DFT results

Calculations on ordered BeSnAs0.5P1.5 (C2, monoclinic) (temperature: 300) with Boltzmann equation in PET-MAD, on a structure that the potential relaxed and DFT didn't yield a MLIP-BTE ⟨κ_lat⟩ at room temperature of 25.45 W/mK, a lattice thermal conductivity along the most conductive direction at room temperature from the Boltzmann transport equation with a machine-learned potential of 25.87 W/mK, a lowest principal lattice thermal conductivity (LTC) at room temperature from a phonon BTE calculation with a machine learning potential (MLP) of 25.18 W/mK, a κph anisotropy ratio (max/min, 300 K, MLFF + BTE) of 1.03, a directionally averaged lattice thermal conductivity κL of the isotopically pure crystal at room temperature from the phonon BTE with an ML potential of 27.82 W/mK and an average phonon linewidth as a percentage of frequency at room temperature from a BTE calculation with a machine learning potential (MLP) of 0.40 %.

Calculations on Li2HfO3 (Cmmm) (temperature: 300) with Boltzmann equation in PET-MAD, on a structure that the potential relaxed and DFT didn't yield a MLIP-BTE ⟨κ_lat⟩ at room temperature of 11.87 W/mK, a lattice thermal conductivity along the most conductive direction at room temperature from the Boltzmann transport equation with a machine-learned potential of 15.62 W/mK, a lowest principal lattice thermal conductivity (LTC) at room temperature from a phonon BTE calculation with a machine learning potential (MLP) of 5.05 W/mK, a κph anisotropy ratio (max/min, 300 K, MLFF + BTE) of 3.10, a directionally averaged lattice thermal conductivity κL of the isotopically pure crystal at room temperature from the phonon BTE with an ML potential of 11.95 W/mK and an average phonon linewidth as a percentage of frequency at room temperature from a BTE calculation with a machine learning potential (MLP) of 4.65 %.

Calculations on CdGeAsP (I212121, orthorhombic) (temperature: 300) with Boltzmann equation in PET-MAD, on a structure that the potential relaxed and DFT didn't yield a MLIP-BTE ⟨κ_lat⟩ at room temperature of 8.58 W/mK, a lattice thermal conductivity along the most conductive direction at room temperature from the Boltzmann transport equation with a machine-learned potential of 8.92 W/mK, a lowest principal lattice thermal conductivity (LTC) at room temperature from a phonon BTE calculation with a machine learning potential (MLP) of 8.33 W/mK, a κph anisotropy ratio (max/min, 300 K, MLFF + BTE) of 1.07, a directionally averaged lattice thermal conductivity κL of the isotopically pure crystal at room temperature from the phonon BTE with an ML potential of 8.77 W/mK and an average phonon linewidth as a percentage of frequency at room temperature from a BTE calculation with a machine learning potential (MLP) of 1.10 %.

Calculations on La3GaSe6 (Cmc21, orthorhombic) (temperature: 300) with Boltzmann equation in PET-MAD, on a structure that the potential relaxed and DFT didn't yield a MLIP-BTE ⟨κ_lat⟩ at room temperature of 1.62 W/mK, a lattice thermal conductivity along the most conductive direction at room temperature from the Boltzmann transport equation with a machine-learned potential of 1.82 W/mK, a lowest principal lattice thermal conductivity (LTC) at room temperature from a phonon BTE calculation with a machine learning potential (MLP) of 1.38 W/mK, a κph anisotropy ratio (max/min, 300 K, MLFF + BTE) of 1.32, a directionally averaged lattice thermal conductivity κL of the isotopically pure crystal at room temperature from the phonon BTE with an ML potential of 1.63 W/mK and an average phonon linewidth as a percentage of frequency at room temperature from a BTE calculation with a machine learning potential (MLP) of 1.69 %.

With Boltzmann equation in PET-MAD, on a structure that the potential relaxed and DFT didn't, we obtain for SbO(AsO4) (P212121, orthorhombic) (temperature: 300) a MLIP-BTE ⟨κ_lat⟩ at room temperature of 6.05 W/mK, a lattice thermal conductivity along the most conductive direction at room temperature from the Boltzmann transport equation with a machine-learned potential of 8.75 W/mK, a lowest principal lattice thermal conductivity (LTC) at room temperature from a phonon BTE calculation with a machine learning potential (MLP) of 4.18 W/mK, a κph anisotropy ratio (max/min, 300 K, MLFF + BTE) of 2.09, a directionally averaged lattice thermal conductivity κL of the isotopically pure crystal at room temperature from the phonon BTE with an ML potential of 6.06 W/mK and an average phonon linewidth as a percentage of frequency at room temperature from a BTE calculation with a machine learning potential (MLP) of 1.34 %.

Calculations on In6Se7 (P21/m, monoclinic) (temperature: 300) with Boltzmann equation in PET-MAD, on a structure that the potential relaxed and DFT didn't yield a MLIP-BTE ⟨κ_lat⟩ at room temperature of 0.59 W/mK, a lattice thermal conductivity along the most conductive direction at room temperature from the Boltzmann transport equation with a machine-learned potential of 0.89 W/mK, a lowest principal lattice thermal conductivity (LTC) at room temperature from a phonon BTE calculation with a machine learning potential (MLP) of 0.40 W/mK, a κph anisotropy ratio (max/min, 300 K, MLFF + BTE) of 2.25, a directionally averaged lattice thermal conductivity κL of the isotopically pure crystal at room temperature from the phonon BTE with an ML potential of 0.59 W/mK and an average phonon linewidth as a percentage of frequency at room temperature from a BTE calculation with a machine learning potential (MLP) of 6.20 %.

Calculations on copper gallium sulfide (I-42d, tetragonal) (temperature: 300) with Boltzmann equation in PET-MAD, on a structure that the potential relaxed and DFT didn't yield a MLIP-BTE ⟨κ_lat⟩ at room temperature of 7.61 W/mK, a lattice thermal conductivity along the most conductive direction at room temperature from the Boltzmann transport equation with a machine-learned potential of 7.68 W/mK, a lowest principal lattice thermal conductivity (LTC) at room temperature from a phonon BTE calculation with a machine learning potential (MLP) of 7.58 W/mK, a κph anisotropy ratio (max/min, 300 K, MLFF + BTE) of 1.01, a directionally averaged lattice thermal conductivity κL of the isotopically pure crystal at room temperature from the phonon BTE with an ML potential of 7.65 W/mK and an average phonon linewidth as a percentage of frequency at room temperature from a BTE calculation with a machine learning potential (MLP) of 3.17 %. In the lab, CuGaS2 (I-42d) shows a thermal conductivity of 9.3 W/(m K) (295 K).

Calculations on Ge2SiSb3 (C2/m, monoclinic) (temperature: 300) with Boltzmann equation in PET-MAD, on a structure that the potential relaxed and DFT didn't yield a MLIP-BTE ⟨κ_lat⟩ at room temperature of 10.20 W/mK, a lattice thermal conductivity along the most conductive direction at room temperature from the Boltzmann transport equation with a machine-learned potential of 21.59 W/mK, a lowest principal lattice thermal conductivity (LTC) at room temperature from a phonon BTE calculation with a machine learning potential (MLP) of 0.82 W/mK, a κph anisotropy ratio (max/min, 300 K, MLFF + BTE) of 26.23, a directionally averaged lattice thermal conductivity κL of the isotopically pure crystal at room temperature from the phonon BTE with an ML potential of 10.50 W/mK and an average phonon linewidth as a percentage of frequency at room temperature from a BTE calculation with a machine learning potential (MLP) of 0.60 %.